## Na2O2 (space group P4/mbm)
r2SCAN+rVV10 results
atomic volume: 13.0 A^3/atom
expt.: Na2O2 (P-62m): volume = 12.40 Å³/atom (diffraction)